DFT results

At the LAK level, VNb2 (P-3m1) shows a volume per atom of 17.3 A^3/atom.
According to WC, ordered Hf0.5Zr0.5Pd2 (Cmmm) has a volume per atom of 16.6 A^3/atom.
According to CHGNet 0.3.0 (machine-learned potential), hcp Mg (under uniaxial strain of -3.6% in the [11-20] direction) has a volume per atom of 22.6 A^3/atom. In experiments on unstrained Mg (P63/mmc), the volume is 23.24 Å³/atom (diffraction).
According to r2SCAN+D3(BJ), Pd7Cd (Fm-3m) has a volume per atom of 15.1 A^3/atom.
At the r²SCAN level, CuInS2 (R3m) shows a volume per atom of 21.2 A^3/atom. As measured, CuInS2 (I-42d) has a volume of 21.22 Å³/atom (diffraction).
According to r²SCAN, Zn5S2Se2Te (Imm2) has a volume per atom of 22.5 A^3/atom.
At the GGA-PBEsol level, Ra2ZnSeO6 (Fm-3m) shows a volume per atom of 13.2 A^3/atom.
At the GGA-PBEsol level, ordered Sn0.875Si0.125 (I-42m) shows a volume per atom of 25.5 A^3/atom.
At the SevenNet-l3i5 (machine-learned potential) level, MnCu2Sb (Fm-3m) shows a volume per atom of 15.6 A^3/atom.
According to LAK, MgCuNiAl (F-43m) has a volume per atom of 13.5 A^3/atom.
At the r²SCAN level, Cu2CrInO4 (C2/m) (remark: not the ground state) shows a volume per atom of 12.3 A^3/atom.
At the r²SCAN level, B2AsN (P-4m2) (at 4 GPa) shows a volume per atom of 9.4 A^3/atom.